{"formula": "TiGe₃S₄Se₄", "case": "2D slab", "xc": "LDA", "remark": "doubtful: it includes the strain energy of another functional's geometry", "mixing energy relative to isostructural TiSSe and GeSSe sheets [meV per atom]": 33.51}
{"formula": "beta-GaSe", "sg": "P63/mmc", "case": "neutral Se vacancy, 32-atom cell", "xc": "PBEsol+D3(BJ)", "calculated widest gap in the density of states around E_F [eV]": 0.333, "calculated occupied-unoccupied gap [eV]": 0.220, "observed": "undoped GaSe (P63/mmc): band gap 2.01 eV (295 K, photoluminescence peak)"}
{"formula": "chalcopyrite silver gallium sulfide", "case": "sodium replacing silver, 1/8 substitution", "xc": "HSE06@PBE", "calculated widest gap in the density of states around E_F [eV]": 2.285, "calculated occupied-unoccupied gap [eV]": 2.285, "observed": "undoped AgGaS2 (I-42d): band gap 2.62 eV (298 K)"}
{"formula": "ordered InSe₀.₅S₀.₅", "sg": "P3m1", "case": "2D slab, 2 ML", "xc": "PBEsol+D3(BJ)", "calculated minimum direct band gap [eV]": 1.134}
{"formula": "CuAl", "case": "film, in (110) orientation,, thickness ~10 Å, Sn replacing the outermost Al atoms", "xc": "PBE+D3", "density of electronic states g(E) within roughly 0.2 eV on either side of the Fermi level [states/eV per atom]": 0.293}
{"formula": "cubic aluminum nitride(110) surface", "sg": "F-43m", "case": "6.2 Å slab", "xc": "PBEsol", "E_vac − E_CBM [eV]": 3.33, "observed": "AlN (wurtzite, P63mc): electron affinity 1.9 eV (298 K)"}
{"formula": "barium selenite (BaSeO₃)", "sg": "P2₁/m", "xc": "MACE-MPA-0 (machine-learned potential)", "formation energy per atom [eV/atom]": -2.06, "observed": "formation enthalpy -1036.7 kJ/mol (powder, 298 K, solution calorimetry)"}
{"formula": "Ba₂SrTi₃O₉", "sg": "P4mm", "case": "neutral oxygen vacancy (site 3 of 6), 30-atom supercell, elemental reference states", "xc": "LAK", "remark": "doubtful: it includes the strain energy of another functional's geometry", "formation energy [eV]": 6.39}
{"formula": "diamond cubic Si", "sg": "Fd-3m", "case": "(111) surface, 15.7 Å film, hydrogen-capped", "xc": "HSE06", "calculated minimum direct band gap [eV]": 2.414, "observed": "bulk Si (diamond structure, Fd-3m): smallest direct gap 3.35 eV (at Gamma point)"}
{"formula": "In₂AlN₃(100) surface", "sg": "Cmc2₁", "case": "15.3 Å slab", "xc": "PBEsol", "E_vac − E_CBM [eV]": 4.44}
{"formula": "Hf₂PtNiGe₂", "sg": "P-4m2", "case": "neutral platinum on the hafnium site, 24 atoms per supercell", "xc": "PBE", "total spin magnetic moment of the cell [μ_B]": 0.001, "largest local magnetic moment (spin contribution) [μ_B]": 0.000}
{"formula": "Sc₂InN₃", "sg": "C2/m", "xc": "PBE", "remark": "doubtful: it includes the strain energy of another functional's geometry", "formation energy per atom [eV/atom]": -1.11}
{"formula": "LaNi₂Ge₂", "sg": "I4/mmm", "xc": "PW91", "density of electronic states g(E) within roughly 0.2 eV on either side of the Fermi level [states/eV per atom]": 0.781}
{"formula": "TaMo3Se5S3", "case": "sheet", "xc": "PBEsol", "formation energy per atom [eV/atom]": -0.82}
{"formula": "PtAg₃(111) surface", "sg": "Pm-3m", "case": "9.3 Å slab", "xc": "PW91", "density of electronic states g(E) within roughly 0.2 eV on either side of the Fermi level [states/eV per atom]": 0.275}
{"formula": "SnGeBi2Sb2Te8", "case": "sheet", "xc": "PET-MAD-S 1.6 (machine-learned potential)", "mixing energy relative to isostructural GeBiSbTe₄ and SnBiSbTe₄ sheets [meV per atom]": -0.300}
{"formula": "LaRhGe₃", "sg": "I4mm", "xc": "PBEsol", "mean atomic volume [A^3/atom]": 19.4}
{"formula": "H₄CdZnO₄", "sg": "P2/m", "case": "2D slab, 2 ML", "xc": "r2SCAN+D3(BJ)", "energy of cleavage [J m⁻²]": 0.62}
{"formula": "ordered Ga₀.₂Al₀.₈P(100) surface", "sg": "I-4", "case": "4.4 Å slab", "xc": "SevenNet-0 (machine-learned potential)", "γ_surf [J m⁻²]": 1.00}
{"formula": "TiSSe", "sg": "R3m", "case": "2D slab, 2 ML", "xc": "PBE+D3(BJ)", "remark": "doubtful", "VBM depth below vacuum [eV]": 6.22}
{"formula": "Y₃InGa₃AlN₈", "sg": "Pm", "xc": "HSE06", "remark": "doubtful: it includes the strain energy of another functional's geometry", "In₄Ga₃AlN₈–Y₄Ga₃AlN₈ mixing energy (Pm endmembers as reference) [meV per atom]": 3.738}
{"formula": "TiSi2", "case": "(001) film, about 11 Å thick, with Ta for the outermost Ti", "xc": "PBEsol", "work function [eV]": 4.25}
{"formula": "TiGaSb(100) surface", "sg": "Fdd2", "case": "3.9 Å slab", "xc": "PBEsol", "work function [eV]": 4.49}
{"formula": "TlBS₃", "sg": "P2₁/c", "xc": "r²SCAN", "mean atomic volume [A^3/atom]": 22.0, "observed": "volume 21.44 Å³/atom (diffraction)"}